Simulation summary

With PBE, we obtain for TiTaRu2 (Fm-3m) a lowest zone-centre optic mode frequency (negative when imaginary) of 160.1 cm-1.
Calculations on AgSrAs (P4_2/mmc) with PBEsol yield a lowest zone-centre optic mode frequency (negative when imaginary) of -73.11 cm-1.
With PET-OMat-S (machine-learned potential), we obtain for Ti3CoSi8 (Pm-3m) a lowest zone-centre optic mode frequency (negative when imaginary) of -74.38 cm-1.
Calculations on α-cadmium indium selenide (+2.25% shear strain between [110] and [001]) with PBEsol yield a lowest zone-centre optic mode frequency (negative when imaginary) of 50.60 cm-1.
When unstrained SnS2 (P-3m1) is measured, the electronic permittivity is 5.7 (along c). Calculations on 2H-stannic sulfide (-1.2% biaxial strain in the (0001) plane) with PBE+D3(BJ) yield a lowest zone-centre optic mode frequency (negative when imaginary) of 204.4 cm-1 and a mean electronic dielectric constant ε∞ of 7.911.
Calculations on Li2ZnTiO4 (P-6m2) with PET-OMat-S (machine-learned potential) yield a lowest zone-centre optic mode frequency (negative when imaginary) of 37.19 cm-1.
With PET-OMat-S+D3(BJ) (machine-learned potential), we obtain for Zn4SSeTe2 (P-42m) a lowest zone-centre optic mode frequency (negative when imaginary) of 52.84 cm-1.
With PBE, we obtain for Ge3SnTi2O9 (P4/mmm) a lowest zone-centre optic mode frequency (negative when imaginary) of -239.8 cm-1.
With PET-OMat-S (machine-learned potential), we obtain for CoCu2Al (R-3m) a lowest zone-centre optic mode frequency (negative when imaginary) of 87.87 cm-1.
Calculations on a two-dimensional crystal of H2FeO2 with WC yield a lowest zone-centre optic mode frequency (negative when imaginary) of 242.5 cm-1.
Calculations on Au2ZnSnS4 (I-42m) with PET-OMat-S (machine-learned potential) yield a lowest zone-centre optic mode frequency (negative when imaginary) of -30.58 cm-1.
With EAM (force field), we obtain for Fe2CoPd3Ni2 (Pmmm) a lowest zone-centre optic mode frequency (negative when imaginary) of 108.1 cm-1.